MgSc2SiN4 (I-42m) was studied in DSH, where its calculated smallest direct gap equals 4.637 eV.
Within r²SCAN+rVV10, Zr2WTiTe8 (C2/m) is found to have a lattice constant a of 13.51 Å, a lattice constant b of 7.638 Å, a lattice constant c of 6.592 Å, a density of 7.005 g/cm³, a mean distance to the nearest neighbour of 2.795 Å and a β of the conventional cell of 90.23 °.
Within r2SCAN meta-GGA, Pd4AuCuSn2 (Pmmm) (-1.5% biaxial strain in the (001) plane) is found to have a lowest optical phonon at the zone centre (negative if imaginary) of 48.94 cm⁻¹.
Within HISS, FeCoRuGe (R3m) is found to have a magnetic moment of 1.25 μB/atom. In experiments on FeCoRuGe (F-43m), the saturation moment per atom is 1.25 μB (5 K, isothermal magnetisation).
Within DFT (PBEsol), Cu2HgSnSe2Te2 (P1) (P1 order with 50% unlike pairs) is found to have a volume of 26.9 Å³/atom.
Within WC, ZrPt2In5 (I4/mmm) is found to have a calculated band gap of 0.00 eV.
LaLuSbBi (R3m) was studied in DFT-LDA, where its calculated band gap equals 0.00 eV.
Within HSE06 hybrid DFT, Co2NiPt2 (R3m) is found to have a calculated band gap of 0.00 eV.